DFT results

We ran DFT-PBE on In₂GaAlS₆ (R3, #146) and found that its hole effective mass (harmonic mean over directions) is 0.662 m₀.
In experiments on NiSb (P63/mmc), the formation enthalpy is -20 kcal/mol (298 K). We ran DFT-PBEsol on breithauptite (NiSb) (P63/mmc) and found that its heat of formation is -0.18 eV/atom.
When PtO₈ICl (R3, #146) is calculated with DFT-HSE06, the calculated lowest direct bandgap is 1.154 eV.
We ran DFT-PBEsol on Lu2InGaO6 (P-6m2) and found that its heat of formation is -2.65 eV/atom.
When KNaBi₂O₆ (R3, #146) is calculated with PBE0, the calculated lowest direct bandgap is 3.114 eV.
We ran DFT-PBE on Sr₂TiNbO₆ (P4/mmm, #123) and found that its atomic volume is 12.8 Å^3/atom.
We ran SevenNet-0 (machine-learned potential) on Ti₅Cr₂N₇ (C2/m, #12) (ordered C2/m structure with 33% unlike-atom pairs) and found that its energy per atom referenced to the C2/m-ordered phase with 38% unlike pairs is 7.391 meV/atom.
As measured, unstrained LiNbO3 (R3c) has an optical gap of 3.7 eV (298 K). We ran HSE06@PBE on trigonal lithium niobate (-2% uniaxial strain parallel to [11-20]) and found that its calculated band gap is 5.40 eV.
When a 2D form of germanium selenide (GeSe) (in-plane ε_xx = ε_yy = -1.5%) is calculated with DFT-r2SCAN, the E_vac − E_VBM is 4.01 eV.
As measured, InAs (F-43m) has a volume of 27.79 Å³/atom (diffraction). When wurtzite indium arsenide (P6₃mc, #186) is calculated with GFN1-xTB (tight binding), the atomic volume is 28.1 Å^3/atom.
We ran DFT (LDA) on MgPb₂S₂Se (Immm, #71) (-2.4% biaxial strain parallel to (001)) (remark: doubtful: the gap is so narrow that the bands may be crossed or inverted) and found that its calculated band gap is 0.09 eV.
We ran optB86b-vdW on γ-CuBr (F-43m) (+1% uniaxial strain along [111]) and found that its lowest Γ-point phonon frequency excluding acoustic modes (imaginary reported as negative) is 130.2 cm⁻¹.
We ran DFT-PBE on Pb2HfSnO6 (R3m) and found that its calculated lowest direct bandgap is 3.000 eV.
When CaZn₂P₂ (P-3m1, #164) (-1% biaxial strain parallel to (0001)) is calculated with PET-MAD-S 1.6 (machine-learned potential), the E_strain is 1.935 meV/atom and the average in-plane stress (σ_xx + σ_yy)/2 (tensile > 0) is -1.666 GPa.
We ran PBE+D3(BJ) on LiHTe (Pmc2₁, #26) and found that its atomic volume is 21.5 Å^3/atom.
When AlGaNSb (Pc, #7) is calculated with DFT-PBE, the density of states within about 0.4 eV of the Fermi energy is 0.126 states/eV per atom.
When Zn₅S₃SeTe (Imm2, #44) (-1.5% biaxial strain parallel to (001)) is calculated with DFT-PBEsol, the E_strain is 2.826 meV/atom and the average in-plane stress (σ_xx + σ_yy)/2 (tensile > 0) is -1.322 GPa.
We ran DFT (LDA) on Mo3W5N8 (P-3m1) (remark: doubtful: the cells may differ in a second way, such as a distortion that only some of them made, so their differences needn't come from the stated change) and found that its density of states within about 0.4 eV of the Fermi energy is 0.430 states/eV per atom.
We ran DFT-PBE on Rb₂CrF₆ (Fm-3m, #225) (+2% biaxial strain parallel to (001)) and found that its magnetic moment per atom is 0.22 μB/atom.
When alpha-NiS (P63/mmc) (+2.4% biaxial strain in the (11-20) plane) is calculated with DFT-PBE, the density of states within about 0.2 eV of the Fermi energy is 0.610 states/eV per atom.
We ran DFT-PBEsol on Sr₃HfZr₂O₉ (P4/mmm, #123) (+2% uniaxial strain parallel to [001]) and found that its electron effective mass is 0.49 m₀.
We ran DFT-PBEsol on ScV₂N₂Br (P-6m2, #187) and found that its density of states within about 0.2 eV of the Fermi energy is 0.688 states/eV per atom, its Hill-averaged shear modulus G_H is 69.93 GPa, its Hill-averaged Young's modulus is 183.7 GPa, its elastic modulus C11 is 288.5 GPa, its elastic modulus C12 is 60.07 GPa and its elastic modulus C13 is 99.46 GPa.
When PbMgFeH₆ (F-43m, #216) (at p = 12 GPa) is calculated with DFT-PBE (remark: doubtful: the gap is so narrow that the bands may be inverted), the electron effective mass is 0.67 m₀.
When La₄InSnGe₄ (P4/m, #83) is calculated with DFT-PBE (remark: without LO-TO splitting), the highest Γ-point phonon frequency is 204 cm⁻¹.
When Sn2SSe3 (P-3m1) (at 1.5 GPa) is calculated with PBE+D3, the electron effective mass is 0.29 m₀.
When LiLaSnP₂ (Pmmm, #47) is calculated with DFT-PBEsol, the heat of formation is -0.80 eV/atom.
When B₃Al₂NP₄ (Cm, #8) is calculated with DFT-PBEsol, the atomic volume is 15.3 Å^3/atom.
When Pb2MgMoO6 (I4/m) is calculated with MACE-MPA-0 (machine-learned potential), the atomic volume is 13.1 Å^3/atom.
When TaInS₂ (P6₃/mmc, #194) is calculated with DFT-r2SCAN, the density of states within about 0.2 eV of the Fermi energy is 0.374 states/eV per atom.
We ran DFT-PBEsol on LiAsCr₄O₈ (Imm2, #44) and found that its atomic volume is 10.3 Å^3/atom.
When Ta3NbO10 (Pm) (+1.5% biaxial strain in the (100) plane) is calculated with DFT-PBEsol, the E_strain is 8.535 meV/atom and the average in-plane stress (σ_xx + σ_yy)/2 (tensile > 0) is 6.818 GPa.
We ran SevenNet-l3i5 (machine-learned potential) on alpha-germanium telluride (at p = 4.5 GPa) and found that its lowest Γ-point phonon frequency excluding acoustic modes (imaginary reported as negative) is 43.16 cm⁻¹.